Calculated properties

crystal	symmetry	system	method	remark	result	experiment
orthorhombic Co6 Rh2 Ru1	Immm	-	PBEsol	-	calculated density 10.95 g cm⁻³; average nearest-neighbor distance 2.473 Å; length of lattice vector a 3.512 Å; lattice constant b 7.489 Å; c-axis lattice parameter 7.620 Å; average distance from Rh to its 12 nearest neighbors 2.519 Å	-
cubic Ir1 Nb3	Pm-3n	Cu_Nb, 1 in 24	HISS	-	DOS near E_F (about ±0.4 eV) 0.422 states/eV per atom	-
rhombohedral C1 N4 Ti8	R-3m	Bi_Ti (3-fold site), 1 in 16	r2SCAN	-	DOS near E_F (about ±0.4 eV) 0.518 states/eV per atom	-
tetragonal Ag2 Cu1 Mg1	I-4m2	neutral Ag_Mg, 36-atom cell	OFR2	-	DOS near E_F (about ±0.4 eV) 0.292 states/eV per atom	-
monoclinic Mn1 O4 Ti1	P2/c	(001) slab, 4.9 Å film	HSE06	not the ground state	theoretical E_gap 2.3 eV	-
tetragonal Cu8 P1	I4/mmm	(100) slab, 3.8 Å film	HSE06	doubtful: it includes the strain energy of another functional's geometry	specific surface energy 1.5 J/m2	-
trigonal Al9 Ni1 Pt5	P3m1	neutral V_Al (site 1 of 9), 45-atom cell	PBEsol	-	DOS near E_F (about ±0.4 eV) 0.245 states/eV per atom	-
A15 V3Ge	Pm-3n	Ru substituting for Ge, 1 in 8	PET-OMAD-S (machine-learned potential)	-	substitution energy 0.5 eV	-
tetragonal ordered Hf0.6Zr0.4N	I4/mmm	O_N (next to 1 Hf and 5 Zr), 1 in 25	PBEsol	-	substitution energy -1.3 eV	-
orthorhombic Al1 C2 Nb4	Cmcm	Sn_Al, 1 in 4	PBEsol	doubtful: it relaxed to a cell whose proportions differ from the given one's by over 8%	substitution energy 0.7 eV	-
tetragonal Pt3 Rh2	I4/mmm	(110) slab, 7.7 Å film	HISS	doubtful: it includes the strain energy of another functional's geometry	specific surface energy 2.3 J/m2	-
hexagonal Rh3 Ta1	P63/mmc	-	HSEsol	-	V/N 14 Å³/atom	Rh3 Ta1 (Pm-3m): volume = 14.38 Å³/atom (diffraction)
hexagonal Sc1 Zn6 Zr2	P6/mmm	(10-10) slab, 12.8 Å film	PBEsol	-	specific surface energy 1.8 J/m2	-
monoclinic Fr2 Te3 Zn2	C2/m	-	HSE06	-	enthalpy of formation -0.8 eV per atom	-
Sc5GeTe5	P-1	Se substituting for Te (site 3 of 3), 1 in 15	r2SCAN	-	length of lattice vector a 5.782 Å; lattice constant b 7.094 Å; c-axis lattice parameter 8.161 Å; average distance from the dopant site to its 5 nearest neighbors 2.826 Å; volumetric strain based on volume per atom -1.188 %	-
hexagonal Au2 Ga2 Sb1	P63/mmc	-	r²SCAN+SOC	-	DOS near E_F (about ±0.2 eV) 0.308 states/eV per atom	-
zinc aluminate spinel	-	Ag_Al, 1 in 8	HSE06	-	theoretical max. energy gap near E_F 1.715 eV; theoretical E_LUMO − E_HOMO 1.490 eV; total spin moment per cell 2 μ_B; maximum site-projected spin moment 0.832 μ_B	-
tetragonal Ag1 F6 Pd1 Rb2	I4/mmm	-	HSE03	doubtful: a missing or small moment may come from starting with too little spin, or none	DOS near E_F (about ±0.4 eV) 0.227 states/eV per atom	-
tetragonal Ni4 Pd3 Pt1	I4/mmm	(100) slab, 7.5 Å film	PBEsol	-	DOS near E_F (about ±0.2 eV) 1.642 states/eV per atom; electron spin polarization in an energy window around E_F -67.25 %; maximum site-projected spin moment 0.847 μ_B	-
hexagonal Ag1 Au1 Sr1	P-6m2	(11-20) slab, 9.4 Å film	r2SCAN	-	DOS near E_F (about ±0.2 eV) 0.349 states/eV per atom	-
orthorhombic Co1 Ge4 Mo1	Pmc21	(010) slab, 16.1 Å film	HSE06	doubtful: the cells may differ in a second way, such as a distortion that only some of them made, so their differences needn't come from the stated change	E_vac − E_F 4.4 eV	-
hexagonal Co6 Si6 Ti1	P6/mmm	(10-11) slab, 3.6 Å film	r2SCAN	-	DOS near E_F (about ±0.2 eV) 0.570 states/eV per atom; electron spin polarization in an energy window around E_F -14.58 %; maximum site-projected spin moment 1.694 μ_B	-
Ti2Ga	Cmcm	Hf substituting for Ti (next to 4 Ga and 8 Ti), 1 in 24	HSE06	-	DOS near E_F (about ±0.4 eV) 0.579 states/eV per atom	-
Sc2SbSe	P-6m2	-	mBEEF	doubtful: it includes the strain energy of another functional's geometry	enthalpy of formation -1.3 eV per atom	-
orthorhombic ordered Hf0.2Zr0.4Ti0.4N	Immm	(001) slab, 15.6 Å film	r²SCAN+SOC	doubtful: it includes the strain energy of another functional's geometry	specific surface energy 2.8 J/m2	-
trigonal Al2 O1 Ti6	P-3m1	-	SevenNet-0 (machine-learned potential)	doubtful: the cell is unstable against strain in DFT	Hill-averaged shear modulus G_H 39.74 GPa; Hill-averaged Young's modulus 108.5 GPa; c11 187.7 GPa; c12 108.1 GPa; c13 100.5 GPa; c33 211.7 GPa	-
monoclinic Al2 As3 Cd3 Ga1 Se3	Cm	-	OFR2	-	enthalpy of formation -0.6 eV per atom	-
PdAl	P213	Ir substituting for Al, 1 in 16	r2SCAN	-	length of lattice vector a 4.873 Å; average distance from the dopant site to its 7 nearest neighbors 2.727 Å; volumetric strain based on volume per atom 0.509 %	-
tetragonal Rh2 Si1 Ti1	I4/mmm	neutral Rh_Ti, 32-atom cell	PBEsol	-	DOS near E_F (about ±0.4 eV) 0.488 states/eV per atom	-
hexagonal Ge3 Y5	P63/mcm	Ag_Ge, 1 in 12	r²SCAN+SOC	-	DOS near E_F (about ±0.4 eV) 0.616 states/eV per atom	-
monoclinic ordered InGaS1.5Se1.5	C2	-	PBEsol	-	enthalpy of formation -0.5 eV per atom	-
orthorhombic ordered Ga0.6Al0.4P0.8Sb0.2	Imm2	(010) slab, 4.0 Å film	LDA	-	ionisation energy 4.9 eV	-